cubic SnBaO3, +0.75% axial strain in the [110] direction | PET-OMat-S (machine-learned potential) | volume 14.8 Å³/atom [experiment: unstrained SnBaO3 (Pm-3m): volume 13.87 Å³/atom (diffraction)]
ScLiO2 (P41212, No. 92) | MACE-MPA-0 (machine-learned potential) | volume 13.3 Å³/atom
Hf2V (P-3m1), +2% biaxial strain in the (0001) plane | PBE | volume 20.1 Å³/atom
VWZr2N4 (Cm, No. 8) | r2SCAN | volume 10.9 Å³/atom
Li4AgF5 (C2/m), -1.5% biaxial strain in the (001) plane | PET-MAD-S 1.6+D3(BJ) (machine-learned potential) | volume 9.4 Å³/atom
ordered InSe0.5S0.5 (R3m, No. 160), +1.5% axial strain in the [0001] direction | PBE+D3(BJ) | volume 28.1 Å³/atom
ordered MgSe0.4Te0.6 (Cm, No. 8) | MACE-MPA-0+D3(BJ) (machine-learned potential) | volume 29.9 Å³/atom
InScN2 (Pna21), +2.4% uniaxial strain along [100] | PET-OMAD-S (machine-learned potential) | volume 14.9 Å³/atom
YP (Fm-3m) | r2SCAN | volume 22.9 Å³/atom [experiment: volume 22.69 Å³/atom (diffraction)]
Co3AlB (Pm-3m) | PBE | volume 10.7 Å³/atom
Ti3WHfC5 (R3m, No. 160), +3% axial strain in the [0001] direction | PBEsol | volume 10.6 Å³/atom
Zn4PdPtLi2 (R-3m, No. 166), -3% axial strain in the [11-20] direction | PBEsol | volume 13.3 Å³/atom